Crystal	Symmetry	System	Method	Remark	Result	experiment
(131)-oriented Hf3Se surface	Cmcm, #63	-	r²SCAN	-	surface energy 1.57 J/m²	-
Au2BaSb2	P21/m, #11	-	r²SCAN	-	total magnetic moment per atom 0.00 μ_B/atom	-
CuGaSTe	I212121, #24	-	r²SCAN	-	heat of formation -0.46 eV/atom	-
rock-salt barium oxide	Fm-3m, #225	-	HSEsol, of the electrons alone, at long wavelengths	-	refr. index 1.932; linear birefringence 0.000	refractive index 1.98 (rock-salt, at 589 nm)
N5Sc8	R-3m, #166	-	r²SCAN+rVV10	-	mass per unit volume 3.80 g cm⁻³; formation energy ΔEcp relative to the most competing phases 30 meV/atom; E_coh 6.16 eV/atom; density of states at the Fermi level 0.48 per eV per atom	-
MoGe2	Pnma	-	GGA-PBEsol	-	heat of formation -0.25 eV/atom	-
(103)-oriented AgZnZr surface	P4/nmm, #129	slab: large	r²SCAN	-	ΔE_F* (r2SCAN) -2.85 eV	-
(001)-oriented chalcostibite copper antimony disulfide surface	-	-	r²SCAN+rVV10	-	ionization potential (IP) 4.40 eV	CuSbS2 (Pnma): ionisation energy 4.98 eV (surface cleaned in vacuo, no thermal treatment, Sb- and S-rich surface, XPS)
Al3Ni2Y	P6/mmm, #191	-	r²SCAN	-	heat of formation -0.69 eV/atom	-
Ca3Ga3N5	P-1, #2	-	HSE	-	computed lowest direct bandgap 2.92 eV	-
AsPPt	P213, #198	-	r²SCAN	-	average volume per atom 16.8 Å³ per atom	-
AlAsCdSe	R3m, #160	neutral Se monovacancy	r²SCAN+rVV10	-	total magnetic moment change ΔM upon vacancy formation 0.00 Bohr magnetons	-
(010)-oriented Cu2SnTh2 surface	Cmmm, #65	-	RPBE	-	ΔE_O (RPBE) -2.29 eV; ΔE_CO* (RPBE) -1.67 eV; energy of adsorption of O minus that of CO using the Hammer–Hansen–Nørskov revised PBE (RPBE) functional -0.62 eV	-
As2Cl9Cs3	P-3m1, #164	-	HSE	-	computed lowest direct bandgap 3.20 eV	-
(0001)-oriented CaRh2Si surface	P63/mmc, #194	-	r²SCAN	-	work function 2.82 eV	-
(211)-oriented praseodymium stannate pyrochlore surface	-	atoms: as cut	r²SCAN+rVV10	4f levels left out	ionisation energy I at the semilocal level 5.53 eV; depth of the conduction band minimum below the vacuum level in semilocal DFT 2.00 eV	-
AsCuTe	Pnma, #62	-	r²SCANh	-	mass per unit volume 5.98 g cm⁻³; formation energy ΔEcp relative to the most competing phases -12 meV/atom	-
HgPdPr	P-62m, #189	-	r²SCAN	-	average volume per atom 23.2 Å³ per atom	-
Cr7O24P6	P-1, #2	-	HSE	-	computed lowest direct bandgap 2.19 eV	-
IrO4Sc	P21/c, #14	-	r²SCANh	-	maximum local moment m_max 0.77 Bohr magnetons; spontaneous magnetization 0.00 T; energy change from FM to the most stable non-FM ordering -46 meV per magnetic atom	-
Cu5Ge2	Cmcm, #63	-	r²SCAN	-	modulus of elasticity in shear 23 GPa; Young's modulus E 66 GPa	-
Co6Fe	R-3, #148	elements: metals	r²SCAN	-	minimum anti-site pair energy -0.05 eV	-
Ir2PrZn9	I41/amd, #141	-	r²SCAN	-	average volume per atom 15.8 Å³ per atom	-
PdCu3Au4	P4/mmm	(104) surface	r²SCAN	-	surface energy 1.16 J/m²	-
MnPaSi2	Cmcm, #63	-	r²SCAN+rVV10	-	mass per unit volume 8.45 g cm⁻³; formation energy ΔEcp relative to the most competing phases 10 meV/atom; E_coh 5.53 eV/atom; density of states at the Fermi level 0.96 per eV per atom	-
GeHg2Se4	I-4, #82	-	HSE	-	computed lowest direct bandgap 1.24 eV; computed Eg^SOC 1.10 eV	band gap 1.17 eV (powder, UV-vis diffuse reflectance)
defect chalcopyrite cadmium indium selenide	I-4, #82	-	r²SCAN+rVV10	-	K0 33 GPa	-
AlGeSe	R-3m, #166	-	r²SCAN	-	r2SCAN-calculated ε_inf 7.56	-
(101)-oriented B2La3N4 surface	Immm, #71	-	r²SCAN	-	surface energy 1.31 J/m²	-
Ag2CaTe2	P-3m1, #164	-	HSE	-	heat of formation -0.85 eV/atom	-
mohite (dicopper tin trisulfide)	Cc, #9	(110) face	r²SCAN	-	surface energy 0.41 J/m²	-
As24MoSb7Te48	Cm, #8	-	r²SCAN+rVV10	-	K0 23 GPa	-